DFT results

Zn3CdTe4 [P63mc] by DFT (r2SCAN) -> volume 30.2 Å³ per atom
Mg2Zn3O5 [I-4m2], -1.5% uniaxial strain along [001] by DFT-PBEsol -> volume 11.8 Å³ per atom
TiWO5 [Pm], at 2.5 GPa by DFT-PBE -> volume 12.0 Å³ per atom
BaHf2O6Sr [P4/mmm, no. 123] by CHGNet 0.3.0 (machine-learned potential) -> volume 14.6 Å³ per atom
AsFe2Li2P [P4mm, no. 99], (110)-layered antiferromagnetic order by DFT-PBE -> volume 14.0 Å³ per atom
BaHfKNbO6 [F-43m, no. 216] by DFT (r2SCAN) -> volume 13.6 Å³ per atom
CdO6Zn5 [Cm, no. 8] by CHGNet 0.3.0+D3(BJ) (machine-learned potential) -> volume 12.8 Å³ per atom
Cs2F2GaH4Li [C2/m, no. 12] by PET-MAD-S 1.6 (machine-learned potential) -> volume 16.7 Å³ per atom
LiAlO2 [P41212] by optB88-vdW -> volume 10.8 Å³ per atom; vs observed: volume 10.43 Å³/atom (345 K, diffraction)
AlN3ScY [Imm2, no. 44], -1.2% [001] uniaxial strain by DFT-PBEsol -> volume 11.4 Å³ per atom
AgScO2 [R-3m] by PET-OMat-S (machine-learned potential) -> volume 12.9 Å³ per atom
LiMn2NaS4 [Pmm2, no. 25] by SevenNet-l3i5 (machine-learned potential) (remark: not the ground state) -> volume 17.8 Å³ per atom
Ge5SiSn4 [Imm2, no. 44], +3% [010] uniaxial strain by MACE-MPA-0 (machine-learned potential) -> volume 27.8 Å³ per atom
AgAlLi2 [F-43m, no. 216] by LAK -> volume 16.0 Å³ per atom; vs observed: volume 16.00 Å³/atom (diffraction)
P-AuBr, -2% [100] uniaxial strain by DFT (LDA) -> volume 25.1 Å³ per atom; vs observed: unstrained AuBr (P42/ncm): volume 28.02 Å³/atom (diffraction)
CoMnNi2 [Pmmm, no. 47], biaxial ε_∥ = -0.8%, (001) plane by MEAM (force field) (remark: not the ground state) -> volume 11.2 Å³ per atom
Cs2CaSnBr6 [P4/mmm], at 0.5 GPa by rev-vdW-DF2 -> volume 37.9 Å³ per atom
BNaZn3 [P6/mmm, no. 191], under 6 GPa by PET-MAD-S 1.6 (machine-learned potential) -> volume 13.7 Å³ per atom
AlBNP [P-6m2, no. 187] by PBE+D3(BJ) -> volume 14.0 Å³ per atom
wurtzite CdS [P63mc], -1% biaxial strain in the (10-10) plane by vdW-DF-cx -> volume 25.1 Å³ per atom; vs observed: unstrained CdS (P63mc): volume 25.12 Å³/atom (diffraction)
Al5Cu3Ni2 [P4/mmm, no. 123] by PET-OMat-S (machine-learned potential) -> volume 12.7 Å³ per atom
InNdOS [P4/nmm, no. 129] by MACE-MPA-0 (machine-learned potential) -> volume 20.9 Å³ per atom
Br2ClCsPb [P4/mmm, no. 123], biaxial ε_∥ = +1.6%, (100) plane by SevenNet-0+D3(BJ) (machine-learned potential) -> volume 41.1 Å³ per atom
B4Fe3Os [Pm, no. 6], biaxial ε_∥ = +1%, (001) plane by PET-OMat-S (machine-learned potential) -> volume 8.7 Å³ per atom
Al2O6SnSr [R32, no. 155], under 12 GPa by DFT-PBEsol -> volume 9.8 Å³ per atom
NaAgCl2 [P-3m1], -2.25% biaxial strain in the (0001) plane by DFT-PBEsol -> volume 20.7 Å³ per atom
Al2CoIr [P4/mmm, no. 123], +1% [110] uniaxial strain by DFT-PBEsol -> volume 12.4 Å³ per atom
wurtzite ZnS [P63mc] by PET-OMat-S (machine-learned potential) -> volume 20.2 Å³ per atom; vs observed: volume 19.81 Å³/atom (diffraction)
F2HK [I4/mcm, no. 140], biaxial ε_∥ = -1.2%, (110) plane by DFT-PBE -> volume 14.0 Å³ per atom; vs observed: unstrained F2HK (I4/mcm): volume 13.68 Å³/atom (diffraction)
Cd2ZnS2Se [Imm2] by Stillinger-Weber (force field) -> volume 24.1 Å³ per atom
MgCdCl2Br2 [Cm] by PET-OMat-S+D3(BJ) (machine-learned potential) -> volume 25.9 Å³ per atom
SrTiO3 [P4mm] by r2SCAN+D3(BJ)-ATM -> volume 11.9 Å³ per atom; vs observed: SrTiO3 (Pm-3m): volume 11.91 Å³/atom (diffraction)